DFT results

When Sc$_{6}$GeS$_{5}$ [C2/m, monoclinic] is calculated with optB86b-vdW, the theoretical energy gap is 0.00 eV.

We ran vdW-DF2 on Ca3LaGe2 [Pmc21] and found that its theoretical energy gap is 0.00 eV.

We ran PET-OMat-S (machine-learned potential) on Co$_{8}$ZnCdSi$_{6}$ (cobalt zinc cadmium silicide) [R3, rhombohedral] and found that its compression modulus is 182 GPa.

We ran HISS on Hg substituting for Au (next to 1 Au, 1 In and 6 Sn) in Au2InSn3 [P-6m2] (1 in 12) and found that its mean density of states in a window of roughly ±0.4 eV centred on E$_{F}$ is 0.380 states/eV per atom.

We ran DFT (r2SCAN) on Au$_\text{Pt}$ in intermetallic Mg$_{2}$LaPt$_{2}$ [I4/mmm, tetragonal] (1 of 10 replaced) and found that its substitution energy is 0.67 eV.

When N$_\text{O}$ (next to 2 Cu and 2 Mg) in MgCu$_{2}$O$_{4}$ (magnesium copper oxide) [Imma, orthorhombic] (N doping level: 12.5%) is calculated with DFT (r2SCAN) (remark: doubtful: the run may have ended in a false, metastable or unconverged electronic or spin state), the mean density of states in a window of roughly ±0.4 eV centred on E$_{F}$ is 0.603 states/eV per atom, the spin polarisation near the Fermi level is -11.73 %, the net magnetic moment of the simulation cell (spin only) is 1.925 Bohr magnetons and the max. atomic spin moment m$_{s}$ is 0.595 Bohr magnetons.

We ran DFT-PBEsol on a (100)-oriented intermetallic Mg$_{3}$ZnIn surface [C2/m, monoclinic] (10.0-Å-thick slab) and found that its WF is 3.55 eV.

We ran DFT (r2SCAN) on V$_\text{Fe}^{×}$ in MgFePO$_{5}$ [P1, triclinic] (relative to the pure elements, supercell of 32 atoms) (remark: doubtful) and found that its ΔE$_{f}$ is 5.57 eV.

We ran hybrid DFT (HSE06) on Ca$_\text{Nb}$ in fergusonite YNbO$_{4}$ [C2/c, monoclinic] (1 of 8 replaced) and found that its theoretical width of the largest electronic gap close to E$_{F}$ is 2.752 eV, its theoretical gap between the highest occupied and lowest unoccupied levels is 0.153 eV, its net magnetic moment of the simulation cell (spin only) is 3 Bohr magnetons and its max. atomic spin moment m$_{s}$ is 0.761 Bohr magnetons. Measurements on undoped YNbO4 (monoclinic fergusonite, C2/c) find a band gap of 4.55 eV (powder, UV-vis diffuse reflectance).

When Cr$_\text{Cu}$ in CuAuF$_{5}$ (copper gold fluoride) [C2/c, monoclinic] (1 of 4 replaced) is calculated with r²SCAN+rVV10, the net magnetic moment of the simulation cell (spin only) is 5 Bohr magnetons and the max. atomic spin moment m$_{s}$ is 2.513 Bohr magnetons.

We ran DFT (LDA) on a (010)-oriented Ti$_{3}$C$_{2}$N surface [Immm, orthorhombic] (6.4-Å-thick slab) and found that its mean density of states in a window of roughly ±0.2 eV centred on E$_{F}$ is 0.276 states/eV per atom.

When V$_\text{Cu}^{×}$ in intermetallic Ag$_{8}$Cu [P$\bar{3}$m1, trigonal] (36 atoms/cell) is calculated with DFT (r2SCAN), the mean density of states in a window of roughly ±0.4 eV centred on E$_{F}$ is 0.263 states/eV per atom.

We ran DFT-PBEsol on a (100)-oriented SnGeSSe surface [Pmmn, orthorhombic] (4.0-Å-thick slab) and found that its surface energy per unit area is 0.20 J m⁻².

We ran DFT (r2SCAN) on a (001)-oriented intermetallic Co$_{5}$Ga$_{6}$ surface [Immm, orthorhombic] (18.0-Å-thick slab) and found that its WF is 4.75 eV.

We ran DFT-PBEsol on a (110)-oriented intermetallic Mg$_{2}$Sc$_{2}$Pd surface [I4/mmm, tetragonal] (6.9-Å-thick slab) and found that its surface energy per unit area is 1.09 J m⁻².

When Sn$_\text{W}$ in BaWO$_{4}$ (barium tungsten oxide) [C2/c, monoclinic] (1 of 4 replaced) is calculated with hybrid DFT (HSE06), the theoretical width of the largest electronic gap close to E$_{F}$ is 2.701 eV, the theoretical gap between the highest occupied and lowest unoccupied levels is 2.351 eV, the net magnetic moment of the simulation cell (spin only) is 2 Bohr magnetons and the max. atomic spin moment m$_{s}$ is 0.747 Bohr magnetons.

We ran hybrid DFT (HSE06) on Pd$_\text{Ta}$ in body-centered cubic Ta (1 of 32 replaced) (remark: doubtful: it includes the strain energy of another functional's geometry) and found that its substitution energy is -0.83 eV.

When a thin film exposing the (100) face of intermetallic Fe$_{4}$Ni$_{5}$ (roughly 11 Å in thickness, a {110} face of the cubic parent, outermost iron substituted with manganese) is calculated with DFT-PBEsol, the WF is 4.39 eV.

When In substituting for Ag in SrAg3Al2 [P6/mmm] (1 in 18) is calculated with DFT (r2SCAN), the mean density of states in a window of roughly ±0.4 eV centred on E$_{F}$ is 0.410 states/eV per atom.

We ran DFT (r2SCAN) on intermetallic Ni$_{4}$Au$_{2}$Cu$_{3}$ [C2/m, monoclinic] and found that its density is 12.23 g/cm³, its average nearest-neighbor distance is 2.544 angstrom, its unit-cell edge length a is 8.234 angstrom, its lattice constant b is 3.657 angstrom, its unit-cell parameter c is 7.782 angstrom and its cell angle beta (conventional cell) is 108.3 degrees.

When SnGe$_{3}$Pb$_{5}$C [R3m, rhombohedral] is calculated with r²SCAN+rVV10, the density is 8.459 g/cm³, the average nearest-neighbor distance is 2.615 angstrom, the unit-cell edge length a is 3.616 angstrom, the unit-cell parameter c is 72.03 angstrom, the mean nearest-neighbor distance d$_{NN}$(C) is 2.241 angstrom and the mean nearest-neighbor distance d$_{NN}$(Pb) is 2.700 angstrom.

We ran r²SCAN+rVV10 on a 2D slab of Sb$_{6}$S$_{4}$Se$_{2}$Te$_{3}$ [Cm, monoclinic] (1-layer-thick film) (remark: doubtful) and found that its ionisation energy is 5.15 eV.

We ran PET-OMat-S (machine-learned potential) on V$_\text{F}^{×}$ (4-fold site) in cotunnite-type CaF$_{2}$ (supercell of 24 atoms, under calcium-rich conditions) and found that its ΔE$_{f}$ is 1.18 eV.

We ran TM on Ru5Rh7 [P2/m] and found that its mean density of states in a window of roughly ±0.4 eV centred on E$_{F}$ is 1.063 states/eV per atom.

We ran hybrid DFT (HSE06) on Sn substituting for Mg (site 4 of 4) in Ba3SrMg8 [R3m] (1 in 32) and found that its mean density of states in a window of roughly ±0.4 eV centred on E$_{F}$ is 0.714 states/eV per atom.

We ran DFT (r2SCAN) on a neutral Ta vacancy (6-fold site) in Ba2Ta5O9 [P4/mmm] (32-atom cell) and found that its mean radial displacement of the defect's first coordination shell (positive outward) is 0.157 angstrom and its displacement d$_{max}$ of the most displaced host atom is 0.350 angstrom.

We ran DFT-PBEsol on Y$_{2}$SnN (yttrium tin nitride) [P6$_{3}$/mmc, hexagonal] and found that its mean density of states in a window of roughly ±0.2 eV centred on E$_{F}$ is 0.292 states/eV per atom, its Voigt–Reuss–Hill shear modulus is 63.16 GPa, its Young's modulus E in the Hill approximation is 156.7 GPa, its elastic stiffness coefficient c$_{11}$ is 179.2 GPa, its elastic stiffness coefficient c$_{12}$ is 56.38 GPa and its elastic stiffness coefficient c$_{13}$ is 60.20 GPa.

We ran DFT (r2SCAN) on Ni$_\text{Ag}$ in RbAgHgSe$_{2}$ (rubidium silver mercury selenide) [C2/m, monoclinic] (1 of 6 replaced) and found that its substitution energy is 0.56 eV.

When Se$_\text{Ag}$ (site 2 of 2) in Ag$_{3}$AsS$_{4}$ [Pmn2$_{1}$, orthorhombic] (1 of 12 replaced) is calculated with DFT (r2SCAN), the substitution energy is 1.45 eV.

We ran TPSS on CsRb$_{3}$OBr$_{2}$ [Immm, orthorhombic] (remark: doubtful: it includes the strain energy of another functional's geometry) and found that its excess enthalpy over a mechanical mixture of I4/mmm Rb$_{4}$OBr$_{2}$ and I4/mmm Cs$_{4}$OBr$_{2}$ is 17.02 meV atom⁻¹.

When V$_\text{Se}^{×}$ (site 8 of 8) in SnGe$_{7}$Se$_{8}$ [Pm, monoclinic] (relative to the pure elements, supercell of 32 atoms) is calculated with rev-vdW-DF2 (remark: doubtful: it includes the strain energy of another functional's geometry), the ΔE$_{f}$ is 2.41 eV.

When Sr$_\text{i}^{×}$ in Sr$_{8}$Sb$_{5}$S [I$\bar{4}$, tetragonal] (relative to the pure elements, supercell of 28 atoms) is calculated with BEEF-vdW (remark: doubtful: it includes the strain energy of another functional's geometry), the ΔE$_{f}$ is 0.42 eV.